MgSiO3 post-perovskite in Cmcm, Ag substituting for Si, 1 in 6 by rMGGAC -> calculated largest energy gap near the Fermi level 4.180 eV, calculated E_LUMO − E_HOMO 0.000 eV [measured: undoped MgSiO3 (enstatite, Pbca): band gap 8.8 eV (300 K, normal-incidence specular reflectance)]
LaK2O6I in Fm-3m, no. 225, point defect N_O, 16.7% N-doped by r2SCAN0 -> calculated largest energy gap near the Fermi level 2.014 eV, calculated E_LUMO − E_HOMO 0.000 eV, total magnetic moment per cell 1 Bohr magnetons, maximum site-projected spin moment 0.646 Bohr magnetons
In2AgNaTe4 in I-4, no. 82, neutral point defect Ag_In (site 2 of 2), 32-atom simulation cell by HSE06 -> calculated largest energy gap near the Fermi level 1.285 eV, calculated E_LUMO − E_HOMO 0.000 eV
stibnite Sb2S3 in Pnma, no. 62, point defect C_S (2-fold site), on 1 of 24 sublattice sites by HSE06 (remark: doubtful: the moment doesn't fit the electron count, so bands are partly filled on this k-mesh) -> calculated largest energy gap near the Fermi level 0.429 eV, calculated E_LUMO − E_HOMO 0.000 eV, total magnetic moment per cell 1.5 Bohr magnetons, maximum site-projected spin moment 0.570 Bohr magnetons [measured: undoped Sb2S3 (orthorhombic stibnite, Pnma): band gap 1.7 eV (single crystal, optical absorption)]
Zn3HgS4 in Pm, no. 6 by HSE06 -> calculated largest energy gap near the Fermi level 2.205 eV, calculated E_LUMO − E_HOMO 2.205 eV
PdCs2F4 in P4/mmm, no. 123 by PBEsol -> calculated largest energy gap near the Fermi level 1.828 eV, calculated E_LUMO − E_HOMO 1.828 eV
monoclinic AlNbO4 in C2/m, P substituting for O (site 1 of 4), 1 in 32 by GAM -> calculated largest energy gap near the Fermi level 0.974 eV, calculated E_LUMO − E_HOMO 0.974 eV
Zn5Mg3O8 in R3m, no. 160, point defect Ca_Mg (site 3 of 3), on 1 of 9 sublattice sites by BEEF-vdW -> calculated largest energy gap near the Fermi level 1.364 eV, calculated E_LUMO − E_HOMO 1.364 eV
AcHBrI in R3m, no. 160, point defect Se_Br, on 1 of 7 sublattice sites by DD-r2SCANH -> calculated largest energy gap near the Fermi level 3.409 eV, total magnetic moment per cell 1 Bohr magnetons, maximum site-projected spin moment 0.486 Bohr magnetons
ZnBeTe2 in Pmc2_1, no. 26, neutral point defect Kr_i, 32-atom simulation cell by DD-RSH-CAM -> calculated largest energy gap near the Fermi level 2.466 eV, calculated E_LUMO − E_HOMO 2.466 eV
Ag2SbAlTe4 in I-4, no. 82, point defect Zn_Ag (site 2 of 2), on 1 of 10 sublattice sites by revPBE0 -> calculated largest energy gap near the Fermi level 0.895 eV, maximum site-projected spin moment 0.071 Bohr magnetons
BeZn3S4 in P-43m by evGW0@r2SCAN -> calculated largest energy gap near the Fermi level 4.364 eV, calculated E_LUMO − E_HOMO 4.364 eV
PbIn2Cl2Br2 in P-1, no. 2, point defect Sn_Pb, on 1 of 5 sublattice sites by LDA -> calculated largest energy gap near the Fermi level 1.639 eV, calculated E_LUMO − E_HOMO 1.639 eV
stannite-type CdCu2SiTe4 by HSE06 -> calculated largest energy gap near the Fermi level 1.349 eV, calculated E_LUMO − E_HOMO 1.349 eV
ZrHfO4 in I4_1md, no. 109, neutral point defect V_O (site 2 of 5), 48-atom simulation cell by r2SCAN -> calculated largest energy gap near the Fermi level 2.862 eV, calculated E_LUMO − E_HOMO 1.420 eV
Sn3GeSSe7 in Cm, no. 8, point defect P_Se (site 6 of 7), on 1 of 21 sublattice sites by HSE06+D3(BJ) -> calculated largest energy gap near the Fermi level 0.428 eV, calculated E_LUMO − E_HOMO 0.000 eV
MnKRb2F6 in I4/m, no. 87, point defect S_F (4-fold site), on 1 of 18 sublattice sites by HSE06 -> calculated largest energy gap near the Fermi level 2.367 eV, calculated E_LUMO − E_HOMO 2.367 eV, total magnetic moment per cell 11 Bohr magnetons, maximum site-projected spin moment 3.465 Bohr magnetons
Na2KSbCl6 in R3, no. 146 by r2SCAN -> calculated largest energy gap near the Fermi level 3.960 eV, calculated E_LUMO − E_HOMO 3.960 eV
LiAg3I4 in I-42m by HSE06 -> calculated largest energy gap near the Fermi level 3.089 eV, calculated E_LUMO − E_HOMO 3.089 eV
Tl2Hg3Se4 in C2/c, S substituting for Se (site 1 of 2), 1 in 16 by HSE06 -> calculated largest energy gap near the Fermi level 2.042 eV, calculated E_LUMO − E_HOMO 2.042 eV [measured: undoped Tl2Hg3Se4 (C2/c): optical gap 1.57 eV (at an unstated temperature)]
NbTlBa2O6 in R-3, no. 148, neutral point defect V_Ba, 40-atom simulation cell by HSE06 -> calculated largest energy gap near the Fermi level 3.173 eV, calculated E_LUMO − E_HOMO 0.000 eV, total magnetic moment per cell 2 Bohr magnetons, maximum site-projected spin moment 0.123 Bohr magnetons
In5Ga2P2As5 in Imm2, neutral As-on-In antisite (next to 3 As and 1 P), 28-atom cell by HSE06 -> calculated largest energy gap near the Fermi level 0.526 eV, calculated E_LUMO − E_HOMO 0.526 eV
PbNa2I4 in Cmmm, no. 65 by HSE12s -> calculated largest energy gap near the Fermi level 3.539 eV, calculated E_LUMO − E_HOMO 3.539 eV, isotropic shear modulus μ (Hill approximation) 6.21 GPa, Young's modulus E in the Hill approximation 15.55 GPa, Poisson's ratio (Voigt–Reuss–Hill average) 0.253
wolframite-type GaTaO4 in P2/c, Hg substituting for Ga, 1 in 4 by WC (remark: doubtful: the moment doesn't fit the electron count, so bands are partly filled on this k-mesh) -> calculated largest energy gap near the Fermi level 2.779 eV, calculated E_LUMO − E_HOMO 0.000 eV [measured: undoped GaTaO4 (P2/c): band gap 4.61 eV (powder, diffuse reflectance)]